Calculated properties

- GaAlP₂ (space group Pmc2₁, no. 26): DFT-PBEsol cell volume per atom 20.3 A^3/atom
- LaSnPb₂ (space group P4/mmm, no. 123): MACE-MPA-0 (machine-learned potential) cell volume per atom 29.6 A^3/atom
- CoFe (space group Pm-3m, no. 221): DFT (LDA) cell volume per atom 10.5 A^3/atom; vs expt.: volume 11.66 Å³/atom (diffraction)
- molybdenum hemicarbide (Mo₂C) (space group P-3m1, no. 164): DFT-PBE cell volume per atom 12.6 A^3/atom
- Ir2PdZnB2 (space group Cc): DFT-PBE cell volume per atom 12.6 A^3/atom
- BaGa2As2 (space group P21/c): CHGNet 0.3.0 (machine-learned potential) cell volume per atom 27.4 A^3/atom; vs expt.: volume 25.62 Å³/atom (200 K, diffraction)
- Cd₄Te₃Se (space group P-43m, no. 215): Stillinger-Weber (force field) cell volume per atom 32.3 A^3/atom
- Ti2SiGeO8 (space group Immm): SevenNet-l3i5 (machine-learned potential) cell volume per atom 9.8 A^3/atom
- InGaSSe (space group P3m1, no. 156): PBE+D3(BJ) cell volume per atom 25.3 A^3/atom
- K₃NaTe₂O₆ (space group P-3, no. 147): SCAN cell volume per atom 18.1 A^3/atom
- CoRh₂CuAl₈ (space group Cmmm, no. 65): DFT-PBEsol cell volume per atom 16.1 A^3/atom
- Tl3Ga3Se5Te (space group Cm): r²SCAN+D4 cell volume per atom 28.9 A^3/atom
- HfZrN2 (space group C2/m): DFT-PBE cell volume per atom 12.0 A^3/atom
- chalcopyrite magnesium germanium diarsenide: DFT (LDA) cell volume per atom 24.5 A^3/atom
- Fe₃CoPdNi (space group Amm2, no. 38): DFT-PBEsol cell volume per atom 11.6 A^3/atom
- Sr₂HfZrO₆ (space group C2/m, no. 12): MACE-MPA-0 (machine-learned potential) cell volume per atom 14.2 A^3/atom
- Ti₂NbN₃ (space group I4/mmm, no. 139): PET-MAD-S 1.6 (machine-learned potential) cell volume per atom 10.0 A^3/atom
- B11 ZrAg (space group P4/nmm): EAM (force field) (remark: doubtful: it relaxed to a cell whose proportions differ from the given one's by over 8%) cell volume per atom 20.4 A^3/atom; vs expt.: volume 19.85 Å³/atom (diffraction)
- V₂NbC₃ (space group P-3m1, no. 164): DFT-PBE cell volume per atom 9.8 A^3/atom
- SnGeO₄ (space group P2₁/c, no. 14): rigid-ion Morse (force field) cell volume per atom 10.6 A^3/atom
- LiFe6Si4 (space group R-3m): DFT-PBEsol cell volume per atom 11.6 A^3/atom
- Cd₄Hg₂Se₅S (space group P3m1, no. 156): DFT-PBEsol cell volume per atom 27.8 A^3/atom
- WMo (space group P21/m): EAM (force field) cell volume per atom 15.8 A^3/atom
- ZrTaS4 (space group P2/m): PBE+D3(BJ) cell volume per atom 19.9 A^3/atom